RuW [P4/mmm] was studied in PET-OMat-S (machine-learned potential), where its volume equals 15.0 A^3/atom.
Within PBEsol, RbO4Cl [Cmcm] is found to have a volume of 19.8 A^3/atom. In the lab, RbO4Cl (Pnma) shows a volume of 16.82 Å³/atom (diffraction).
Within SevenNet-0 (machine-learned potential), Co2Fe2Ni [C2/m] (at 10 GPa) is found to have a volume of 10.2 A^3/atom.
BaHf2O6Pb [P4/mmm] (at 10 GPa) was studied in PBEsol, where its volume equals 13.4 A^3/atom.
β-O7Si2Y2 (+0.5% uniaxial strain along [010]) was studied in PBE, where its volume equals 13.3 A^3/atom. When unstrained O7Si2Y2 (C2/m) is measured, the volume is 12.92 Å³/atom (280 K, diffraction).
TiWCN [Cm] was studied in PBEsol, where its volume equals 9.9 A^3/atom.
Within PBE, ordered InAs0.5Sb0.5 [P-4m2] (-1.5% biaxial strain in the (100) plane) is found to have a volume of 32.4 A^3/atom.
Within PET-MAD-S 1.6 (machine-learned potential), PtSi2Ti [Pmn2_1] (+1% biaxial strain in the (001) plane) is found to have a volume of 15.6 A^3/atom.
Within rigid-ion Morse (force field), ordered Mg0.5Zn0.5O [Pmn2_1] (-1.5% uniaxial strain along [001]) is found to have a volume of 11.8 A^3/atom.
Within PET-OMat-S (machine-learned potential), fcc In is found to have a volume of 27.5 A^3/atom. In the lab, In (I4/mmm) shows a volume of 25.49 Å³/atom (diffraction).
Within WC, diamond cubic Si [Fd-3m] is found to have a volume of 20.4 A^3/atom. When it is measured, the volume is 20.02 Å³/atom (diffraction).
CuO6Si2Sn [C2/c] was studied in r2SCAN, where its volume equals 12.8 A^3/atom.
Within PBE, ordered SnSe0.75S0.25 [Pm-3m] (+3.6% biaxial strain in the (111) plane) is found to have a volume of 28.1 A^3/atom.
Within PBE+D3(BJ), Bi5SbSe6 [P3m1] is found to have a volume of 28.8 A^3/atom.
Hg2STe2Zn [P3m1] was studied in Stillinger-Weber (force field), where its volume equals 28.1 A^3/atom.
AgGa3 [Cmmm] was studied in r2SCAN, where its volume equals 17.5 A^3/atom.